Q: What does MACE-MPA-0 (machine-learned potential) give for tetragonal AgCsO4Os (No. 82)?
A: The shear modulus (VRH average) is 3.58 GPa, the Hill-averaged Young's modulus is 10.06 GPa, the single-crystal elastic constant C11 is 30.52 GPa, the single-crystal elastic constant C12 is 11.53 GPa, the single-crystal elastic constant C13 is 13.55 GPa and the single-crystal elastic constant C33 is 20.28 GPa.

Task: estimate the WC result for cubic MoZn3 (No. 221).
Answer: near-Fermi-level density of states (DOS, window half-width ≈ 0.2 eV) 0.259 states/eV per atom and ⟨v_F⟩ 5.025 10⁵ m/s

Q: What does PET-OMat-S (machine-learned potential) give for tetragonal Co2MgNb (No. 123)?
A: The volume per atom is 14.5 Å³/atom.

Task: estimate the PET-MAD-S 1.6 (machine-learned potential) result for hexagonal CHfNNb (No. 187) (remark: without LO-TO splitting).
Answer: highest Γ-point phonon frequency 712 1/cm

Q: What does hybrid DFT (HSE06) give for HfNb2C2N (P3m1)?
A: The near-Fermi-level density of states (DOS, window half-width ≈ 0.2 eV) is 0.263 states/eV per atom.

Experiment gives LiO (P63/mmc) an optical gap of 3.0 eV (powder, 295 K, UV/Vis diffuse reflectance).
Task: estimate the DD-RSH-CAM result for hexagonal LiO.
Answer: calculated min. direct gap 7.003 eV

Q: What does PET-OMat-S (machine-learned potential) give for FeMn3B2 (Fmm2) (+2% biaxial strain in the (001) plane, other dimensions held) (remark: without LO-TO splitting)?
A: The highest Γ-point phonon frequency is 564 1/cm.

Task: estimate the DFT (PBEsol) result for L12 Al3Ta (remark: without LO-TO splitting).
Answer: highest Γ-point phonon frequency 337 1/cm

Q: What does HSEsol give for cubic CoV (No. 221)?
A: The magnetization M is 1.01 μ_B/atom.

Q: What does PET-OMAD-S (machine-learned potential) give for tetragonal RuTa2 (No. 139) (remark: without LO-TO splitting)?
A: The highest Γ-point phonon frequency is 193 1/cm.

Task: estimate the SCAN+rVV10 result for YScO3 (Pnma).
Answer: volume per atom 12.2 Å³/atom

Q: What does PET-OMAD-S (machine-learned potential) give for monoclinic AsInS (No. 11) (remark: without LO-TO splitting)?
A: The highest Γ-point phonon frequency is 265 1/cm.

Q: What does DFT (LDA) give for LuRu (Pm-3m)?
A: The calculated E_g is 0.00 eV.

Q: What does DFT (LDA) give for tetragonal Al4Co3Ir (No. 123)?
A: The volume per atom is 11.6 Å³/atom.

Q: What does hybrid DFT (HSE06) give for hexagonal AsCNbTi (No. 186) (remark: without LO-TO splitting)?
A: The highest Γ-point phonon frequency is 606 1/cm.

Q: What does DFT (PBEsol) give for MoAu8 (I4/mmm)?
A: The magnetization M is 0.20 μ_B/atom.